Within EAM (force field), TiMoCo6 [P-6m2] ((0001)-plane biaxial strain: -1%) is found to have a volume per atom of 12.2 Å³/atom.
Ga3AlN2As2 [Pm] ((001)-plane biaxial strain: +2%) was studied in r2SCAN, where its distance from arsenic to the furthest atom in its first coordination sphere equals 2.450 Å and its strain perpendicular to the (001) plane equals -0.986 %.
LuScCu2O2Se2 [P4mm] (-4.5% axial strain along [110] at fixed cross-section) was studied in RS-DDH, where its theoretical lowest direct band-gap energy E_dir equals 2.320 eV and its median optical transition energy equals 6.219 eV.
CaIrSn2 [Cmcm] was studied in r2SCAN, where its unit cell dimension a equals 4.318 Å, its lattice parameter b equals 10.88 Å, its length of lattice vector c equals 7.602 Å, its theoretical density equals 8.739 g cm⁻³ and its average nearest-neighbor distance equals 2.813 Å. In the lab, it shows a = 4.295, b = 10.795, c = 7.586 Å (X-ray diffraction, on the paper's own axes).
Within rVV10, CH8AsN3O4 [P21/c] (pressure: 8 GPa) is found to have a volume per atom of 7.5 Å³/atom. In the lab, CH8AsN3O4 (P21/c) at ambient pressure shows a volume of 9.58 Å³/atom (295 K, diffraction).
Ba5Sb2OTe [P4/mmm] was studied in PBEsol (remark: without LO-TO splitting), where its top zone-centre optical mode equals 227 cm⁻¹.
Within r2SCAN, UNi4Zn [F-43m] ((001)-plane biaxial strain: +0.8%) is found to have an average DOS within approximately ±0.2 eV of the Fermi level of 0.931 states/eV per atom, an energy relative to the unstrained structure of 1.137 meV per atom and a direction-averaged in-plane stress σ_ip (positive for tension) of 1.861 GPa.
Within Hartree-Fock, HfW2O8 [P-3m1] is found to have a theoretical lowest direct band-gap energy E_dir of 13.44 eV.
Within rev-vdW-DF2, Ga4TeS3 [Pm] is found to have a theoretical VBM–CBM gap of 0.86 eV.
Within PET-OMat-S (machine-learned potential), La2Ru3CoGa4 [P-4m2] is found to have a volume per atom of 18.9 Å³/atom.
Within rVV10, C2N2Se [Cmce] (pressure: 4 GPa) is found to have a theoretical lowest direct band-gap energy E_dir of 2.859 eV.
Within PET-OMat-S (machine-learned potential), Mg2Cd3S4Te [R3m] (remark: without LO-TO splitting) is found to have a top zone-centre optical mode of 358 cm⁻¹.
Within PBEsol, Cu2CdSiTe4 [C2] is found to have a median optical transition energy of 2.891 eV and a relative energy vs. I-42m ordering of 17.18 meV per atom.
Within GAM, GaAlPBi [Pmn21] is found to have an average DOS within approximately ±0.2 eV of the Fermi level of 0.054 states/eV per atom.
Within GW (G0W0 from r2SCAN), MgCd6ZnS8 [P-42m] is found to have a theoretical lowest direct band-gap energy E_dir of 2.638 eV.
Sc9Al3N2 [P-3m1] was studied in SCAN, where its average DOS within approximately ±0.4 eV of the Fermi level equals 0.767 states/eV per atom.
Within MS2, B1 cadmium selenide (uniaxial strain ε = +0.75% along [001]) is found to have a volume per atom of 22.8 Å³/atom. In experiments on unstrained CdSe (P63mc), the volume is 28.05 Å³/atom (diffraction).
Within r2SCAN0, Al2B6N5P3 [P3m1] (-2% uniaxial strain along [1-100]) is found to have an E_onset (α = 10 μm⁻¹) of 5.038 eV, a reflectance at 589 nm of 17.87 %, an index of refraction n for 589 nm light of 2.465, an optical constant k at λ = 589 nm of 0.000, an index of refraction n for 193 nm light of 3.092 and an optical constant k at λ = 193 nm of 0.521.
LaYNi4Ga2 [P-6m2] was studied in HSE12s, where its volume per atom equals 17.1 Å³/atom.
Within PET-MAD-S 1.6+D3(BJ) (machine-learned potential), C6FI2N3O6 [C2] is found to have a volume per atom of 16.3 Å³/atom.
Mn2HgGa [P4/mmm] was studied in PBEsol, where its volume per atom equals 14.7 Å³/atom.
Within GAM, SrGeS2 [P4/mmm] is found to have a B_0 of 49 GPa.
ZrTi2N [Cmmm] was studied in RPA@r2SCAN (remark: doubtful: it includes the strain energy of another functional's geometry), where its formation enthalpy equals -1.00 eV atom⁻¹.
ZrNbMo2Cr4C4 [I4mm] (pressure: 7.5 GPa) was studied in PBEsol, where its average DOS within approximately ±0.4 eV of the Fermi level equals 0.601 states/eV per atom.